* ZnMgLa$_{2}$N (space group P4/mmm): SevenNet-l3i5 (machine-learned potential) (remark: without LO-TO splitting) highest phonon wavenumber at q = 0 (without LO–TO splitting) 431 cm⁻¹
* Ge$_{2}$In$_{2}$S$_{5}$ (space group P$\bar{3}$m1): SOGGA computed VBM–CBM gap 0.00 eV
* GaIn$_{2}$P$_{3}$ (space group I$\bar{4}$m2), under 4 GPa: GW (G0W0 from r2SCAN) computed VBM–CBM gap 1.96 eV
* RbInO2 (space group R3m): r2SCAN meta-GGA crystallographic density D$_{x}$ 6.162 g/cc, average nearest-neighbor distance 2.380 Å, a 3.336 Å, unit-cell edge length c 19.49 Å, avg. NN distance at the Rb site (6 neighbors) 2.858 Å
* zirconium monotelluride (space group P4/nmm): optB88-vdW average volume per atom 26.5 Å3/atom [measured: ZrTe (P-6m2): volume = 23.63 Å³/atom (diffraction)]
* ordered Cd$_{0.4}$Zn$_{0.6}$Se$_{0.6}$Te$_{0.4}$ (space group R3m), +1% biaxial strain parallel to (11$\bar{2}$0): PET-OMat-S (machine-learned potential) average volume per atom 28.8 Å3/atom
* Mg5O2Te3 (space group I-4m2): HSE06 hybrid DFT incompressibility 59 GPa
* Zn$_{2}$La$_{3}$Si (space group P4/mmm): SevenNet-l3i5 (machine-learned potential) (remark: without LO-TO splitting) highest phonon wavenumber at q = 0 (without LO–TO splitting) 221 cm⁻¹
* ordered Zn$_{0.5}$Cd$_{0.5}$Se (space group P3m1), 2:2 superlattice: DFT (PBEsol) average volume per atom 25.2 Å3/atom
* AlGaS$_{2}$Se (space group Cm), +1% biaxial strain in (100), no Poisson relaxation: DFT (PBEsol) total (electronic + ionic) dielectric constant 9.4
* A-type lutetia (space group P$\bar{3}$m1): HSE06 hybrid DFT computed VBM–CBM gap 5.47 eV [measured: Lu2O3 (Ia-3): band gap = 5.5 eV]
* Cu3Ir4Ge2 (space group P-3m1): r2SCAN+SOC DOS within ~0.2 eV of E$_{F}$ 0.538 states/eV per atom
* CuPdRhTi (space group Pmmm), at the lattice parameters of ZrRhPdCu: r2SCAN meta-GGA DOS within ~0.2 eV of E$_{F}$ 0.314 states/eV per atom, average electron speed at the Fermi level 3.009 10⁵ m/s
* Ba$_{4}$O$_{3}$ (space group P$\bar{4}$3m), +1.2% biaxial strain parallel to (111): MACE-MPA-0 (machine-learned potential) average volume per atom 33.3 Å3/atom
* NiTaP (space group P$\bar{6}$m2): r2SCAN meta-GGA crystallographic density D$_{x}$ 11.36 g/cc, average nearest-neighbor distance 2.307 Å, a 3.641 Å, unit-cell edge length c 3.446 Å, avg. NN distance at the Ta site (12 neighbors) 2.718 Å
* AgPd$_{6}$Pt (space group Fm$\bar{3}$m), at the lattice parameters of PtPd$_{6}$Cu: HSE06 hybrid DFT DOS within ~0.2 eV of E$_{F}$ 1.199 states/eV per atom